Crystal & Space group & Case & Functional & Atomic volume [Å^3/atom] & experiment \\
\hline
AlB$_3$N$_4$ & Imm2 & 6 GPa & r²SCAN+D3(BJ) & 8.8 & - \\
InGaN2 & Pmn21 & -2% uniaxial strain along [010] & GFN1-xTB (tight binding) & 14.8 & - \\
Cu$_2$PbGeS$_4$ & I$\bar{4}$ & - & GGA-PBEsol & 21.2 & - \\
corundum-type In2O3 & R-3c & +1% biaxial strain in the (0001) plane & GGA-PBE & 13.4 & unstrained In2O3 (R-3c): volume = 12.61 Å³/atom (diffraction) \\
NbWAl & P$\bar{6}$m2 & - & PET-OMat-S (machine-learned potential) & 17.0 & - \\
GaAlNP & P3m1 & - & GGA-PBE & 15.5 & - \\
In$_2$PSb & R3m & -0.75% [0001] uniaxial strain & GGA-PBEsol & 29.5 & - \\
C15 HfNi$_2$ & - & - & GGA-PBEsol & 13.3 & volume = 13.72 Å³/atom (diffraction) \\
HfGeSi2O8 & Imm2 & -2% biaxial strain in the (001) plane & GGA-PBEsol & 9.3 & - \\
HfZrGeSiO$_8$ & I$\bar{4}$ & -0.8% [001] uniaxial strain & PET-MAD-S 1.6 (machine-learned potential) & 10.0 & - \\
Li2SO & P63mc & - & DFT-LDA & 11.4 & - \\
Zr$_6$BSnSi & P$\bar{6}$ & - & GGA-PBEsol & 19.2 & - \\
Fe$_4$Co$_3$Ni & Pmm2 & +2% isotropic strain within the (010) plane & EAM (force field) & 11.6 & - \\
LaPd2Si2 & I4/mmm & -0.75% biaxial strain in the (001) plane & GGA-PBE & 18.3 & - \\
Cd$_6$ZnS$_7$ & I$\bar{4}$m2 & - & Stillinger-Weber (force field) & 24.0 & - \\
CdIn$_2$S$_4$ & Fmm2 & - & PET-OMat-S (machine-learned potential) & 26.8 & CdIn2S4 (Fd-3m): volume = 22.48 Å³/atom (diffraction) \\